First-principles data

As₂Se₃ (arsenic triselenide) (P3̄m1, No. 164) | HSE06+D3(BJ) | theoretical E_g (direct): 0.784 eV [experiment: As2Se3 (phase not stated): smallest direct gap = 2.2 eV (single crystal, optical absorption and photoconduction)]
TaNi₄Ga (F4̄3m, No. 216) | DFT-PBEsol | direction-averaged Drude plasma frequency: 2.471 eV | direction-averaged resistivity scaling figure of merit (ρ_0λ): 14.26 10⁻¹⁶ Ω m² | Poisson's ratio (Voigt–Reuss–Hill average): 0.325 | polycrystalline longitudinal sound velocity: 5.537 km s⁻¹ | polycrystalline shear wave velocity: 2.817 km s⁻¹ | Debye temperature (elastic): 410.3 K
D019 Fe₃Sn (P6₃/mmc, No. 194), +2.4% biaxial strain in the (0001) plane | DFT-PBEsol | net spin moment: 1.7 μB per atom [experiment: unstrained Fe3Sn (P63/mmc): saturation moment per atom = 1.7 μB (single crystal, 2 K, SQUID magnetometry)]
La₂NbAsO₈ (I4̄m2, No. 119) | DFT-PBEsol (remark: doubtful) | hole effective mass m_h* harmonically averaged over directions: 1.797 m_0
Cd₄HgO₅ (I4/m, No. 87) | DFT (LDA) | bulk modulus K: 162 GPa
WMo₂Se₂Te₄ (P3m1, No. 156), -1% biaxial strain in the (0001) plane | DFT (LDA) | energy relative to the unstrained structure: 2.885 meV/atom | average in-plane stress (tensile positive): -1.942 GPa
2H-SiC (P63mc), +2.4% uniaxial strain along [1-100], other dimensions held | DFT-HSE06 | theoretical E_g (direct): 4.895 eV [experiment: unstrained SiC (3C, F-43m): smallest direct gap = 6.0 eV (298 K)]
NbMo (Imma, No. 74) | DFT-PBEsol | volume per atom: 16 Å³ per atom
GaAl2Sb3 (Immm) | rSCAN | density of states within about 0.2 eV of the Fermi energy: 0.325 states/eV per atom
LiSi₂P₃ (Imm2, No. 44) | SevenNet-l3i5 (machine-learned potential) | bulk modulus K: 72 GPa
Rb₆Cl₂IBr₃ (C2, No. 5) | DFT-PBEsol | formation energy from the elements: -1.9 eV/atom
ZnAl₂GeO₆ (P3̄m1, No. 164) | r²SCAN+D3(BJ) | volumetric mass density: 4.570 g/cc | mean NN distance: 1.827 angstrom | a: 2.960 angstrom | unit-cell edge length c: 13.79 angstrom | average distance from the Al site to its 4 nearest neighbors: 1.776 angstrom